tetragonal Sc4TiSb5(001) slab (I4/mmm), 14.4 Å thick film by WC => mean density of states in a window of roughly ±0.2 eV centred on E_F 0.370 states/eV per atom
tetragonal BaTi2Nb2O6 (P4/mmm), V_O[0] center (3-fold site), cell size N_atoms = 33 by HSEsol => theoretical largest gap near E_F 0.287 eV, theoretical E_LUMO − E_HOMO 0.287 eV
Ta4CN (C2/m), (010) surface, 7.7 Å film by HISS (remark: doubtful: it includes the strain energy of another functional's geometry) => E_surf 3.63 J/m²
CuBiSeTe, neutral Se-on-Te antisite in a sheet, 32-atom cell, from the pure elements by vdW-DF3-opt2 (remark: doubtful: it includes the strain energy of another functional's geometry) => formation enthalpy -0.28 eV
La2SnSe, (010) film, about 12 Å thick (on the ordered crystal's own axes) by MGGAC => mean density of states in a window of roughly ±0.2 eV centred on E_F 0.442 states/eV per atom
hexagonal Cu3Sn2Bi (P63/mmc), Ge_Sn center, 1-in-12 replacement by DFT-PBEsol => ΔE_sub 0.40 eV
ScS (P63/mmc) by PET-MAD-S 1.6 (machine-learned potential) => heat of formation -2.14 eV per atom; vs observed: ScS (Fm-3m): formation enthalpy = -413 kJ/mol, or -2.14 eV/atom (powder, 298 K, mass-loss Knudsen effusion)
Sr3PtSn3 (P-1), Al substituting for Sn (next to 1 Pt and 1 Sn), 1 in 12 by DFT-HSE06 => mean density of states in a window of roughly ±0.4 eV centred on E_F 0.356 states/eV per atom
rhombohedral MnPt3Sb8(0001) slab (R-3), 7.4 Å thick film by DFT-PBEsol (remark: not the ground state) => E_surf 1.06 J/m²
ReB2-type RuB2 (P63/mmc) by DFT-PBEsol => heat of formation -0.30 eV per atom
L12 Fe3Ga (Pm-3m) by DFT-r2SCAN => lattice parameter a 3.639 Å; vs observed: a = 3.679 Å (diffraction)
trigonal NiCu5 (P-3m1) by r2SCAN+rVV10 => mean density of states in a window of roughly ±0.2 eV centred on E_F 0.403 states/eV per atom, spin polarization near the Fermi level -18.57 %, maximum spin magnetic moment on a single atom 0.418 μ_B